DFT results

GGA-PBEsol gives orthorhombic FeSrN₂ [Cmce] (+2.25% biaxial strain in the (100) plane) a density of states within about 0.4 eV of the Fermi level of 0.620 states/eV per atom, an energy relative to the unstrained cell of 8.316 meV/atom and a mean in-plane stress, positive in tension of 4.361 GPa.
GGA-PBEsol predicts that tetragonal Ni₂CaGeSi [P4/nmm] has an elastic constant C44 of 57.74 GPa, a Poisson's ratio (Hill average) of 0.322, a longitudinal speed of sound in a polycrystal of 5.636 km/s, a transverse speed of sound in a polycrystal of 2.890 km/s and an elastic Debye temperature of 388.3 K.
GGA-PBEsol gives monoclinic Cd₆S₂Se₃Te [Pm] (-0.8% uniaxial strain along [001]) a computed band gap of 0.34 eV.
HSE06 predicts that rhombohedral InAu₃Mg₄ [R-3m] (remark: doubtful: it includes the strain energy of another functional's geometry) has a formation energy of -0.46 eV per atom.
r²SCAN gives TaMoN [P4/nmm] (+2% uniaxial strain along [001]) a volume of 12.5 Å³ per atom. When unstrained TaMoN (P4/nmm) is measured, the volume is 12.34 Å³/atom (diffraction).
HSE06 gives tetragonal ZnAuNi₂ [P4/mmm] (at 2.5 GPa) (remark: doubtful: the cell isn't fully relaxed) a density of states within about 0.2 eV of the Fermi level of 0.293 states/eV per atom, a spin polarisation near the Fermi level of -41.17 % and a largest spin moment on one atom of 0.507 μB.
r²SCAN gives orthorhombic AlCuS₂ [Pmn2₁] a volume of 18.6 Å³ per atom. When AlCuS2 (I-42d) is measured, the volume is 18.57 Å³/atom (diffraction).
PBEsol+SOC predicts that rhombohedral PrTlS₂ [R-3m] has a computed band gap of 0.00 eV.
PBEsol+DMFT predicts that WV2O6 [C2] (remark: not the ground state) has a largest lasting moment of a d shell in the paramagnet of 1.770 μB and a largest instantaneous moment of a d shell of 2.074 μB.
GGA-PBEsol gives C15 ScAl2 [Fd-3m] (remark: without LO-TO splitting) a highest zone-center phonon of 474 cm⁻¹.
PET-OMAD-S (machine-learned potential) predicts that orthorhombic RuSiO₄ [Cmmm] has a volume of 9.1 Å³ per atom.
HISS gives orthorhombic MnMg₃O₄ [Pmmm] a volume of 9.6 Å³ per atom.
SevenNet-l3i5 (machine-learned potential) predicts that rhombohedral CaSrCsO₆I [R3] has a formation energy of -1.71 eV per atom.
GGA-PBEsol predicts that tetragonal PtUP₂ [P4/nmm] has a density of 12.51 g/cm³, a mean distance to the nearest neighbour of 2.674 Å, a lattice constant a of 3.811 Å, a lattice constant c of 9.049 Å and a mean distance from the Pt site to its 4 nearest neighbours of 2.610 Å.
r2SCAN+rVV10 gives orthorhombic Rh₅CrV₂ [Imm2] (remark: doubtful) a density of states within about 0.4 eV of the Fermi level of 0.841 states/eV per atom, a spin polarisation near the Fermi level of 9.19 %, a largest spin moment on one atom of 2.644 μB and an energy relative to the Amm2 order with 100% unlike pairs of 34.10 meV/atom.
r²SCAN gives hexagonal CoTi₃Hf₃Sb₂ [P-62m] a volume of 19.0 Å³ per atom.
SevenNet-0 (machine-learned potential) predicts that orthorhombic In₅La₄O₁₃ [Pbam] (remark: without LO-TO splitting) has a highest zone-center phonon of 505 cm⁻¹.
PET-MAD-S 1.6 (machine-learned potential) gives BaNbF6 [Fm-3m] a formation energy of -3.57 eV per atom.
HSE06 gives rhombohedral La₂SrBaN₂O₂ [R3m] (R3m order with 30% unlike pairs) a computed band gap of 0.89 eV.
HSE06 predicts that tetragonal CoOsCaC₂ [I-4m2] has a computed band gap of 0.00 eV.
WC predicts that D019 GaFe₃ [P6₃/mmc] (spins 120° order) has a magnetic moment of 0.00 μB per atom.
HSE06+D3 predicts that monoclinic C₂₀H₁₄S₂ [P2₁/c] (at 3 GPa) has a computed smallest direct gap of 1.519 eV.
PET-OMat-S (machine-learned potential) predicts that Al2GaP3 [Immm] has a formation energy of -0.23 eV per atom.
SOGGA predicts that orthorhombic NiPt₄Mn₃ [Cmmm] has a magnetic moment of 0.00 μB per atom.